Calculated properties

cubic silver sulfide (Ag2S) (Pn-3m) was studied in WC, where its calculated band gap equals 1.8 eV. Measurements on Ag2S (α) find a band gap of 1.0 eV (approximate). Within PET-MAD-S 1.6 (machine-learned potential), hexagonal titanium zirconium nitride (TiZrN2) (P-6m2) is found to have a formation energy of -1.9 eV/atom. Within r2SCAN, tetragonal WTiCN (P4/mmm) (remark: doubtful) is found to have a mean carrier speed at the Fermi energy of 6.880 10⁵ m/s. Within PBEsol, rhombohedral ZnCdSSe (R3m) is found to have a bulk elastic modulus of 61 GPa. HgTe (F-43m) (at 6 GPa) was studied in PBE+D3(BJ), where its atomic volume equals 32 A^3/atom. In experiments on HgTe (F-43m) at ambient pressure, the volume is 33.85 Å³/atom (diffraction). tetragonal NbVMo intermetallic (I4mm) was studied in SevenNet-l3i5 (machine-learned potential), where its C44 equals 22.23 GPa, its Poisson's ratio (Hill) equals 0.427, its longitudinal wave speed cL in a polycrystal equals 5.154 km s⁻¹, its isotropic aggregate VS equals 1.843 km s⁻¹ and its elastic-constant Debye temperature TD equals 249.0 K. Experiment gives NbVMo (alloy, Im-3m) a Poisson's ratio of 0.375 (Hill average of constants from in-situ neutron diffraction). trigonal titanium tungsten aluminum carbide (TiW3Al2C2) (P3m1) was studied in r2SCAN, where its density of electronic states g(E) within roughly 0.2 eV on either side of the Fermi level equals 0.395 states/eV per atom, its polycrystalline shear modulus in the Voigt-Reuss-Hill approximation equals 123.0 GPa, its aggregate Young's modulus Y (VRH) equals 307.4 GPa, its C11 equals 337.8 GPa, its C12 equals 89.36 GPa and its C13 equals 163.1 GPa. Within PBEsol, löllingite-type RuAs2 is found to have an atomic volume of 17 A^3/atom. In the lab, RuAs2 (Pnnm) shows a volume of 16.61 Å³/atom (diffraction). rock-salt ZrN (Fm-3m) was studied in r2SCAN, where its resistivity ρ at 300 K equals 15 μΩ-cm. In the lab, it shows a resistivity of 21 μΩ cm (fcc). Within PET-OMAD-S (machine-learned potential), tetragonal cadmium zinc sulfide (CdZn2S3) (I-4m2) is found to have a bulk elastic modulus of 70 GPa. Within PBEsol, tetragonal copper silver iodide (CuAgI2) (P-4m2) is found to have a polycrystalline shear modulus in the Voigt-Reuss-Hill approximation of 10.23 GPa, an aggregate Young's modulus Y (VRH) of 28.34 GPa, a highest Γ-point phonon frequency of the simulation cell of 144.1 cm⁻¹, a Poisson's ratio (Hill) of 0.385, a longitudinal wave speed cL in a polycrystal of 3.028 km s⁻¹ and an isotropic aggregate VS of 1.311 km s⁻¹. LiBGeO4 (I-4) was studied in rev-vdW-DF2, where its calculated band gap equals 4.6 eV. Within PBEsol, tetragonal Al3P2As (I-4m2) is found to have a formation energy of -0.5 eV/atom. Within r2SCAN, trigonal TiW2 intermetallic (P-3m1) is found to have an elastic-constant Debye temperature TD of 327.2 K. Within optB86b-vdW, tetragonal molybdenum tantalum niobium carbide (MoTaNbC3) (I4mm) is found to have a calculated band gap of 0.0 eV. tetragonal vanadium zirconium titanium nitride (VZrTi2N4) (P4/mmm) was studied in PBE, where its density of electronic states g(E) within roughly 0.2 eV on either side of the Fermi level equals 0.527 states/eV per atom. In2ScN3 (P-3m1) was studied in PBE, where its CBM effective mass equals 0.15 m_e. Within PET-MAD-S 1.6 (machine-learned potential), tetragonal Ru2RhPt intermetallic (P4mm) is found to have a formation energy of 0.0 eV/atom. diamond-cubic Ge (-1.5% isotropic strain within the (001) plane) was studied in GFN1-xTB (tight binding), where its calculated band gap equals 0.0 eV. Within HSE06@PBE, rock-salt NaBr (Fm-3m) (+2% uniaxial strain along [001]) is found to have a calculated band gap of 5.3 eV. Measurements on unstrained NaBr (Fm-3m) find a band gap of 7.7 eV (single crystal). AuCu3-type In3Y (Pm-3m) was studied in LDA, where its lowest zone-center optical phonon frequency (negative if imaginary) equals 96.79 cm⁻¹. BeTe (F-43m) (at 2 GPa) was studied in HSEsol, where its calculated band gap equals 2.5 eV. In the lab, BeTe (F-43m) at ambient pressure shows a band gap of 2.8 eV. Within PBEsol, trigonal AlBP2 (P3m1) is found to have an elastic-constant Debye temperature TD of 688.7 K. Within PET-OMAD-S (machine-learned potential), 3C-SiC (F-43m) (-1% uniaxial strain along [001]) is found to have an atomic volume of 10 A^3/atom. In experiments on unstrained SiC (F-43m), the volume is 10.35 Å³/atom (diffraction). zinc-blende ZnSe (at a pressure of 3 GPa) was studied in GW (G0W0 from PBE), where its calculated direct gap Eg,dir equals 2.598 eV. When ZnSe (zincblende, F-43m) at ambient pressure is measured, the band gap is 2.82 eV (direct). Within PBEsol, tetragonal Al4AsSb3 (P-4m2) (remark: doubtful) is found to have a static dielectric constant of 13. fluorite-type Ga2Au (ε_[001] = +2.4%, uniaxial) was studied in CHGNet 0.3.0 (machine-learned potential) (remark: without LO-TO splitting), where its ω_max(Γ) equals 86 cm⁻¹. rock-salt CsF (Fm-3m) was studied in PBEsol, where its bulk elastic modulus equals 26 GPa. In the lab, it shows a bulk modulus of 23.5 GPa (rock-salt). Within PET-OMAD-S+D3(BJ) (machine-learned potential), cubic copper oxide (Cu2O) (Pn-3m) (-1.5% equibiaxial strain in (001), other strain components zero) is found to have a ΔE vs. the undeformed cell of 4.835 meV atom⁻¹ and an average in-plane stress (tensile positive) of -4.336 GPa. Within MEAM (force field), Pt2Al3 (P-3m1) (-1.5% biaxial strain in the (0001) plane) is found to have an atomic volume of 16 A^3/atom. Within GW (G0W0 from PBE), cubic perovskite CaCsF3 is found to have a calculated band gap of 10.4 eV. Within rev-vdW-DF2, cubic rubidium lithium iodide (Rb3LiI4) (Pm-3m) is found to have an atomic volume of 46 A^3/atom.